Calculated properties

compound  space group  case  method  remark  result  expt.
tetragonal LuSi2NbO8  I-4m2, #119  -  LDA  -  volume 11 Å³/atom  -
tetragonal ordered ZnGe0.5Si0.5N2  I-42m, #121  -  optB86b-vdW  -  volume 11 Å³/atom  -
monoclinic TaMoIr10  C2/m, #12  -  r²SCAN-L  -  volume 15 Å³/atom  -
orthorhombic MgPbAsP  I2_12_12_1, #24  -  LDA  -  calculated minimum direct energy gap 0.317 eV  -
SrCaHgP2  Cmc21  -  DD-r²SCANH  -  calculated electronic band gap 1.3 eV  -
Sr2IrRuFe2Ge4  C222  -  BEEF-vdW  -  volume 19 Å³/atom  -
tetragonal titanium monoaluminide  P4/mmm, #123  same cell size and shape as MnAl  PBEsol  -  DOS within ~0.2 eV of E_F 0.861 states/eV per atom; average electron speed at the Fermi level 3.303 10⁵ m/s  -
Ir2ZnAl  Fm-3m  -  PBEsol  -  electron-phonon coupling parameter 0.121; conduction-electron mean free path at 300 K 38.58 nm  -
orthorhombic SrGe4Se2S3  Immm, #71  -  r2SCAN  without LO-TO splitting  highest-frequency Γ mode without LO–TO splitting 303 cm⁻¹  -
hcp elemental silver  -  -  mBEEF  -  DOS within ~0.4 eV of E_F 0.276 states/eV per atom  -
monoclinic ordered BaZn1.5Cd0.5O3  C2, #5  -  r2SCAN  -  lowest zone-center optical phonon frequency (negative if imaginary) 62.43 cm⁻¹  -
dolomite CaMgC2O6  R-3, #148  uniaxial [0001] strain of +1%  PET-OMAD-S (machine-learned potential)  -  volume 11 Å³/atom  unstrained CaMgC2O6 (R-3): volume 10.69 Å³/atom (diffraction)
monoclinic Ga4P3N  Cm, #8  -  r2SCAN  -  volume 18 Å³/atom  -
orthorhombic ordered Ga0.5In0.5N  Pmn2_1, #31  -  PBEsol  -  volume 13 Å³/atom  -
cubic Nb3Sb  Pm-3n, #223  -  r2SCAN  -  length of lattice vector a 5.278 Å; ρ 9.046 g/cm3; average nearest-neighbour interatomic distance 2.717 Å; distance from niobium to the closest atom in its first coordination shell 2.639 Å; maximum distance from Nb to its first-shell neighbors 3.232 Å  a = 5.262 Å (A15), density 8.83 g/cm³ (β-W)
Cs2NaIrCl6  Fm-3m  -0.8% uniaxial strain along [110]  HSE06  -  calculated electronic band gap 3.1 eV  -
rhombohedral Au3GaAlSb5  R3m, #160  -  PBEsol  -  volume 29 Å³/atom  -
orthorhombic CaYC4  Cmmm, #65  -  HISS  -  calculated electronic band gap 0.0 eV  -
hexagonal KSrCO3F  P-6m2, #187  biaxial ε_∥ = -1%, (0001) plane  PBEsol  -  lowest zone-center optical phonon frequency (negative if imaginary) 70.67 cm⁻¹  -
rhombohedral Mg2LuNbO6  R3, #146  -  PBEsol  -  ε(0) 18  -
orthorhombic Cs2PbClI2Br3  Fmm2, #42  -  PET-OMat-S (machine-learned potential)  doubtful: the cell and its end members may not have kept one structure  formation energy referenced to the I4mm phases of Cs2PbClBr5 and Cs2PbClI5 1.790 meV atom⁻¹  -
orthorhombic RbMgAuS2  Cmme, #67  -  SOGGA  doubtful  orientationally averaged effective hole mass (harmonic average) 0.409 m₀  -
orthorhombic Mg3MoP4  Pmn2_1, #31  -  optB86b-vdW  doubtful  orientationally averaged effective hole mass (harmonic average) 0.758 m₀  -
ZrTiNbN3  P312  -  PBEsol  -  formation enthalpy -1.4 eV atom⁻¹  -